First-principles data

Zr2O2STe (space group No. 4), (100) surface plane, 5.8 Å thick layer / GGA-PBE / IP 4.95 eV
Cd3SrF8 (space group No. 221) / GGA-PBEsol / E_form -2.60 eV atom⁻¹
Sn4Ni3 (space group No. 12) / GGA-PBEsol / lattice parameter a 12.12 Å / b 4.034 Å / c-axis lattice parameter 5.187 Å / calculated density 8.838 g/cm³ / average nearest-neighbor distance 2.570 Å / lattice angle β of the conventional cell 105.3 °; vs measured: a = 12.214, b = 4.06, c = 5.219 Å (diffraction, on the paper's own axes), density = 8.65 g/cm³ (298 K)
Pt2Si3 (space group No. 194), (0001) surface plane, 18.1 Å thick layer / rev-vdW-DF2 / average DOS within approximately ±0.2 eV of the Fermi level 0.318 states/eV per atom
α-quartz germanium dioxide (space group No. 152) / GGA-PBEsol / Γ-point frequency of the computational cell's topmost phonon branch 902.2 cm⁻¹
SnPb4Se3Te2 (space group No. 160), (11-20) surface plane, 6.7 Å thick layer / GGA-PBE / specific surface energy 0.35 J/m²
NaY2ScS4 (space group C2/m), (010) surface, 9.7 Å film / GGA-PBE / average nearest-neighbor distance 2.631 Å / distance between the top and bottom atomic planes of the slab 7.931 Å / minimum distance between any two atoms 2.455 Å
rock-salt HfN (space group Fm-3m), S substituting for N, 12.5% S / WC / average DOS within approximately ±0.4 eV of the Fermi level 0.277 states/eV per atom
ordered In0.5Al0.5Sb (space group No. 122), (110) surface plane, 9.0 Å thick layer / HSE06@PBE / IP 4.98 eV
chalcopyrite copper indium diselenide, (110) surface plane, 4.1 Å thick layer / PBE+D3 / calculated direct band gap 1.308 eV; vs measured: bulk CuInSe2 (I-42d): band gap = 1.06 eV (0 K)
Bi2AgIrLu2 (space group No. 160) / GGA-PBE / average DOS within approximately ±0.4 eV of the Fermi level 0.132 states/eV per atom
ordered Ba0.5Sr0.5ZrO3 (space group No. 44) / GGA-PBEsol / calculated density 5.871 g/cm³ / average nearest-neighbor distance 2.195 Å / lattice parameter a 5.867 Å / b 8.252 Å / c-axis lattice parameter 5.882 Å / mean separation ⟨d⟩ between strontium and its 5 closest neighbors 2.631 Å
NaCl-type barium sulfide, neutral missing sulfur atom (v_{S}), supercell of 32 atoms, under sulfur-rich conditions / MACE-MPA-0 (machine-learned potential) / formation enthalpy 4.18 eV
BiGaFeMn (space group No. 31), (100) surface plane, 4.1 Å thick layer / GGA-PBE / WF 4.19 eV
TiWO4 (space group No. 51), (100) surface plane, 5.9 Å thick layer / r²SCAN / average DOS within approximately ±0.2 eV of the Fermi level 0.166 states/eV per atom
ordered Sn0.2Si0.8C (space group No. 160), neutral carbon-on-silicon antisite (C_{Si}) (site 2 of 4), 30-atom host supercell, chemical potentials taken from the elemental phases / GGA-PBEsol / formation enthalpy 4.17 eV
ordered Hf0.5Ti0.5Si (space group No. 11), (110) surface plane, 6.0 Å thick layer / PET-MAD-S 1.6 (machine-learned potential) / specific surface energy 2.26 J/m²
NiPtCoFe (space group No. 6) / GGA-PBEsol / total magnetic moment per atom 1.31 μB/atom; vs measured: Fe0.25Co0.25Ni0.25Pt0.25 (alloy, Fm-3m): saturation moment per atom = 1.464 μB (magnetization isotherm at 50 K)
ThTiB4 (space group Cmmm), Hf substituting for Th, 1 in 4 / r²SCAN / average DOS within approximately ±0.4 eV of the Fermi level 0.270 states/eV per atom
MoVN2 (space group No. 164), neutral interstitial nitrogen (N_{i}), 36-atom host supercell, chemical potentials taken from the elemental phases / GGA-PBEsol / formation enthalpy 3.20 eV
ordered In0.4Ga0.6As (space group No. 8), neutral missing arsenic atom (v_{As}) (site 2 of 5), 30-atom host supercell, chemical potentials taken from the elemental phases / GGA-PBE (remark: doubtful) / formation enthalpy 1.83 eV
TiTaGe2Si2 (space group C2), (100) surface, 6.4 Å film / WC / WF 4.22 eV
beta-WB (space group Cmcm), neutral C interstitial, 28-atom cell / r²SCAN / average DOS within approximately ±0.4 eV of the Fermi level 0.348 states/eV per atom
ZrCu2Cd (space group Fm-3m) / GGA-PBE / E_form -0.18 eV atom⁻¹
wurtzite indium antimonide / DFT-LDA / E_form -0.08 eV atom⁻¹; vs measured: InSb (zincblende, F-43m): formation enthalpy = -30.5 kJ/mol (300 K)
NiTiSi2, (100) slab, around 8 Å in thickness, indices relative to the ordered structure's axes, outermost Ti exchanged for Hf / GGA-PBEsol / average DOS within approximately ±0.2 eV of the Fermi level 0.376 states/eV per atom
ordered Ta0.25Nb0.75P (space group No. 8) / DFT-LDA (remark: doubtful: it includes the strain energy of another functional's geometry) / E_form -1.11 eV atom⁻¹
Si6Ge5Sn (space group No. 156), substitutional aluminum impurity at the silicon site (Al_{Si}) (site 3 of 6), x_Al = 16.7% / GGA-PBE / average DOS within approximately ±0.4 eV of the Fermi level 0.147 states/eV per atom
hcp Ru (space group P63/mmc), Co substituting for Ru, 1 in 36 / GGA-PBE (remark: doubtful) / spin polarization P close to the Fermi level -0.30 %
WZrC2 (space group No. 187) / PET-OMat-S (machine-learned potential) / E_form -0.44 eV atom⁻¹
β-silicon nitride, (0001) surface plane, 5.8 Å thick layer / DFT-LDA / IP 6.62 eV
Al5InN6 (space group No. 156), substitutional germanium impurity at the indium site (Ge_{In}), 1/4 substitution / GGA-PBEsol (remark: doubtful) / cell spin magnetic moment 0.100 μ_B / largest single-site spin moment (m_max) 0.006 μ_B